Sn2S3Se (Cm), sheet, 1 layer | HSE06@PBE (remark: doubtful) | electron affinity: 5.09 eV
monoclinic Hf4PtS8Se2 (Cm, no. 8) | PBE+D3(BJ) | mean spacing of the layers: 5.843 Å
ZrSiO4, (110) film, about 9 Å thick, with S for the outermost O | PBEsol | mean distance to the nearest neighbour: 1.801 Å | height between the outermost atoms: 10.10 Å | distance from a replaced site to the nearest atom of the rest of the film: 2.092 Å
trigonal ordered Ge0.25Si0.75 (P3m1, no. 156), P-on-Si substitution (PSi) (site 6 of 9), 11.1% P doping | HSE06 (remark: doubtful) | net spin moment of the cell: 0.250 μB | largest spin moment on one atom: 0.047 μB
NiAs-type PtSn (P63/mmc) | PBEsol | lattice constant a: 4.125 Å | lattice constant c: 5.441 Å | density: 13.00 g/cm³ | mean distance to the nearest neighbour: 2.731 Å | shortest distance between two atoms: 2.720 Å [observed: a = 4.111, c = 5.439 Å (NiAs type (B8), X-ray diffraction), density = 13.18 g/cm³ (niggliite, nickeline group)]
hexagonal RbPb2AsBr2 (P-6m2, no. 187), (11-20) surface plane, thickness t = 6.4 Å | r2SCAN | ionization potential: 4.62 eV
orthorhombic zirconium(IV) oxide (Ccce, no. 68), N-on-O substitution (NO), biaxial ε_∥ = -3.6% on (110), doping level 1/16 | PBE0@PBE | calculated widest gap near the Fermi level: 2.966 eV | calculated gap between filled and empty levels: 2.447 eV | net spin moment of the cell: 1 μB | largest spin moment on one atom: 0.225 μB [observed: undoped ZrO2 (P21/c): band gap = 5.5 eV]
CdSb (Pbca), (001) surface, 8.7 Å film | PBE | electron affinity: 3.76 eV
ZrTiN2 (Pmmn), (010) surface, 4.5 Å film | PBE | work function: 2.65 eV
Cd5S4Se (R3m) | HSE06@PBE | calculated widest gap near the Fermi level: 1.552 eV | calculated gap between filled and empty levels: 1.552 eV
monoclinic TaW (C2/m, no. 12), (100) surface plane, thickness t = 16.0 Å | EAM (force field) | surface energy: 2.66 J/m2
gray selenium (Se), neutral vacancy (VSe), 27-atom supercell, referenced to the pure elements | PBE+D3(BJ) (remark: doubtful) | formation energy: 1.41 eV
Hf2TiS6 (C2/m) | LDA | calculated smallest direct gap: 0.490 eV
monoclinic Tl2ZnI2Cl2 (P21, no. 4) | PBE | electron effective mass: 0.69 m_e
Ni2GeSi (Pmc21), (010) surface, 5.6 Å film | PBEsol | mean distance to the nearest neighbour: 2.261 Å | distance between the film's outermost nuclei: 4.157 Å | shortest distance between two atoms: 2.221 Å
rhombohedral indium(II) selenide (R3m, no. 160), freestanding sheet, layer number N = 1 | r2SCAN+rVV10 | ionization potential: 6.32 eV
tetragonal SrMgSe2 (P4/mmm, no. 123), (110) surface plane, thickness t = 14.8 Å | r2SCAN | electron affinity: 3.06 eV
hexagonal moly disilicide, (0001) surface plane, thickness t = 10.9 Å | HSE06 | work function: 4.16 eV [observed: MoSi2 (I4/mmm): work function = 4.73 eV]
Cd4Hg2SSe5 (P3m1), neutral Se-on-Hg antisite (next to 1 S and 3 Se), 36-atom cell | PBE | mean outward shift of the defect site's first shell of neighbours: -0.004 Å | largest shift of a host atom: 0.440 Å
trigonal La3AlGa2O9 (P-3m1, no. 164) | PBE | formation energy: -2.85 eV/atom
cubic Cs2AgYBr6 (Fm-3m, no. 225), neutral Br-site vacancy (VBr), periodic cell with 30 atoms | r2SCAN+rVV10 | net spin moment of the cell: 1 μB | largest spin moment on one atom: 0.221 μB
hexagonal titanium(IV) oxide (P6422, no. 181), F-on-O substitution (FO), 16.7% F doping | r2SCAN | net spin moment of the cell: 1 μB | largest spin moment on one atom: 0.314 μB
murashkoite (iron(III) phosphide), neutral C at an interstitial site (C_i), 32-atom supercell, Fe-rich conditions | r2SCAN (remark: doubtful: it includes the strain energy of another functional's geometry) | formation energy: 4.73 eV
cubic sodium monoxide (Fm-3m, no. 225) | r2SCAN (remark: doubtful: it includes the strain energy of another functional's geometry) | formation energy: -1.41 eV/atom [observed: formation enthalpy = -415.9 kJ/mol, or -1.437 eV/atom (298 K)]
zinc-blende Sn0.5Ge0.5 | PBE+SOC | calculated band gap: 0.00 eV
rhombohedral In2Al3P3As2 (R3m, no. 160) | revPBE+D3(BJ) (remark: doubtful: it includes the strain energy of another functional's geometry) | formation energy: -0.31 eV/atom
ScYN2 (C2) | PBEsol (remark: doubtful: it includes the strain energy of another functional's geometry) | formation energy: -1.92 eV/atom
SrGaAl2As (P3m1), (11-20) surface, 8.5 Å film | LDA (remark: doubtful: it includes the strain energy of another functional's geometry) | surface energy: 0.75 J/m2
2H-Si0.5Ge0.5, (11-20) surface plane, slab thickness 7.8 Å, H-passivated | HSE06@PBE | ionization potential: 5.14 eV
tetragonal TaMo5 (P4/mmm, no. 123) | PET-OMAD-S (machine-learned potential) | volume: 15.7 Å³/atom
orthorhombic ordered In0.5Ga0.5N (Pmn21, no. 31), (100) surface plane, thickness t = 10.0 Å | PBEsol | surface energy: 1.41 J/m2
orthorhombic ZrGe3O8 (Immm, no. 71), Bi-on-Ge substitution (BiGe) (site 2 of 2), 1/6 substitution | LAK (remark: doubtful) | calculated widest gap near the Fermi level: 0.344 eV